DFT results

rhombohedral LaAlO3 [R-3c], P substituting for Al, 25% P
functional: DFT-r2SCAN
c-axis lattice parameter: 13.79 Å
mean dopant–neighbour distance over the 6 closest atoms: 2.136 Å
lattice volume change on a per-atom basis: 10.18 %

titanium disulfide [No. 141], point defect Gd_Ti, 1 out of 8
functional: DFT-PBEsol
c-axis lattice parameter: 9.870 Å
mean dopant–neighbour distance over the 6 closest atoms: 2.683 Å
lattice volume change on a per-atom basis: 6.580 %

phenacite-type germanium nitride, point defect Pt_Ge, 1 out of 12
functional: DFT-HSE06
c-axis lattice parameter: 3.073 Å
mean dopant–neighbour distance over the 4 closest atoms: 2.000 Å
lattice volume change on a per-atom basis: -0.232 %

Li4UO5 [No. 87], point defect Se_O (next to 5 Li and 1 U), 1 out of 20
functional: DFT-PBEsol
c-axis lattice parameter: 4.371 Å
mean dopant–neighbour distance over the 6 closest atoms: 2.475 Å
lattice volume change on a per-atom basis: 8.797 %

Cd4HgTe2Se3 [No. 8]
functional: DFT-PBEsol
c-axis lattice parameter: 18.27 Å
density: 6.170 g/cm3
⟨dNN⟩: 2.675 Å
average bond length from Te to its 4 closest atoms: 2.784 Å

LiLuC2O6 [No. 148], point defect Pb_Lu, 1 out of 4
functional: DFT-r2SCAN
remark: doubtful
c-axis lattice parameter: 15.70 Å

TlHgAsS3 [Cmce], Cd substituting for Tl, 25% Cd
functional: DFT-r2SCAN
remark: doubtful
c-axis lattice parameter: 16.61 Å

Mn2GeS4 [I41/amd], Br substituting for S, 1 in 16
functional: DFT-PBEsol
c-axis lattice parameter: 10.27 Å
mean dopant–neighbour distance over the 4 closest atoms: 2.844 Å
lattice volume change on a per-atom basis: 9.654 %

Ge [P43212]
functional: DFT-PBEsol
remark: doubtful: the k-mesh, or the interpolation on it, may be too coarse
c-axis lattice parameter: 6.939 Å
observed: a = 5.93, c = 6.98 Å (γ, tP12, metastable, decompressed from β-Ge)

Ag6SiSO8 [I41/amd], Nb substituting for Ag (5-fold site), 1 in 12
functional: DFT-r2SCAN
c-axis lattice parameter: 18.82 Å
mean dopant–neighbour distance over the 2 closest atoms: 1.925 Å
lattice volume change on a per-atom basis: 1.675 %

tetragonal scheelite bismuth vanadate [No. 88], point defect Sb_V, 1 out of 4
functional: DFT-HSE06
c-axis lattice parameter: 11.60 Å
mean dopant–neighbour distance over the 4 closest atoms: 1.921 Å
lattice volume change on a per-atom basis: 4.046 %

Sn6SiO8 [No. 119], point defect Bi_Sn, 1 out of 12
functional: DFT-r2SCAN
c-axis lattice parameter: 9.886 Å
mean dopant–neighbour distance over the 2 closest atoms: 2.169 Å
lattice volume change on a per-atom basis: -0.805 %

scheelite calcium tungstate, point defect Zr_Ca, 25% Zr doping
functional: DFT-r2SCAN
c-axis lattice parameter: 11.02 Å
mean dopant–neighbour distance over the 8 closest atoms: 2.247 Å
lattice volume change on a per-atom basis: -7.034 %

CaZn [No. 194], point defect Mg_Zn (site 2 of 2), 1 out of 16
functional: DFT-r2SCAN
remark: doubtful: two programs disagree under PBEsol
c-axis lattice parameter: 14.09 Å

InSnGaF6 [P3], Pb substituting for In, 25% Pb
functional: rVV10
remark: doubtful
c-axis lattice parameter: 4.856 Å

AsOF [No. 33], point defect Sn_As, 1 out of 8
functional: HSE06+D3
c-axis lattice parameter: 4.569 Å
mean dopant–neighbour distance over the 3 closest atoms: 1.995 Å
lattice volume change on a per-atom basis: -2.612 %

MoBiF6 [No. 148], point defect Pb_Bi, 1 out of 4
functional: DFT-r2SCAN
c-axis lattice parameter: 15.54 Å
mean dopant–neighbour distance over the 6 closest atoms: 2.447 Å

ytterbium oxybromide [No. 129]
functional: r2SCAN+D3(BJ)
remark: doubtful
c-axis lattice parameter: 8.399 Å
observed: a = 3.785, c = 8.309 Å (diffraction)

beta-As2Te3 [R-3m], Cu substituting for As, 1 in 14
functional: r2SCAN+rVV10
remark: doubtful
c-axis lattice parameter: 29.64 Å

alpha-technetium trichloride
functional: r2SCAN+rVV10
remark: doubtful
c-axis lattice parameter: 20.32 Å
observed: a = 10.104, c = 20.12 Å (140 K, diffraction)

PtN2O2 [R-3m], Au substituting for Pt, 1 in 7
functional: r2SCAN+rVV10
remark: doubtful
c-axis lattice parameter: 23.59 Å

Ga4AlAsSb4 [No. 8]
functional: DFT-r2SCAN
c-axis lattice parameter: 17.60 Å
density: 5.186 g/cm3
⟨dNN⟩: 2.596 Å
average bond length from Ga to its 4 closest atoms: 2.630 Å

HfZnGa2 [No. 123]
functional: DFT-PBEsol
remark: doubtful
c-axis lattice parameter: 3.955 Å

r-boron nitride [No. 160], point defect O_N, 1 out of 32
functional: r2SCAN+rVV10
remark: doubtful
c-axis lattice parameter: 9.629 Å